Calculated properties

intermetallic FeCo5Rh2 [Amm2, no. 38]
functional: DFT-r2SCAN
volume: 12 Å³/atom

thallium ruthenium oxide Tl12Ru12O41 [P3m1, no. 156]
functional: DFT-r2SCAN
volume: 12 Å³/atom

CsRbPdTeO5 [P2_1/m, no. 11]
functional: DFT-r2SCAN
volume: 17 Å³/atom

rock-salt AgCl [Fm-3m, no. 225]
functional: r2SCAN+rVV10
volume: 21 Å³/atom
observed: volume 21.33 Å³/atom (diffraction)

niobium copper silicide NbCuSi [P4/nmm, no. 129]
functional: DFT-r2SCAN
volume: 14 Å³/atom

Ac3SbAsN [Pnma, no. 62]
functional: r2SCAN+rVV10
volume: 32 Å³/atom

nickel chromium oxide Ni5Cr2O8 [Immm, no. 71]
functional: r2SCAN+U
volume: 10 Å³/atom

scandium zirconium carbide ScZr3C3 [Cm, no. 8]
functional: r2SCAN+rVV10
volume: 15 Å³/atom

NaCl-type BaS
functional: DFT-r2SCAN
volume: 33 Å³/atom
observed: volume 32.58 Å³/atom (diffraction)

PtInSn [F-43m]
functional: r2SCAN+rVV10
volume: 22 Å³/atom

Co5Zn8 [I-43m]
functional: DFT-r2SCAN
volume: 12 Å³/atom

Ce2ZrN3 [P-3m1]
functional: DFT-r2SCAN
volume: 15 Å³/atom

Sr2PN3 [Cmce]
functional: r2SCAN+rVV10
volume: 14 Å³/atom

Bi3B5O12 [Pnma, no. 62]
functional: HSE06+D3
volume: 12 Å³/atom
observed: volume 11.72 Å³/atom (diffraction)

Ru8Al3Ge4Si3 [R-3m, no. 166]
functional: DFT-r2SCAN
volume: 14 Å³/atom

Ti2GeO6 [Ibam, no. 72]
functional: DFT-r2SCAN
volume: 17 Å³/atom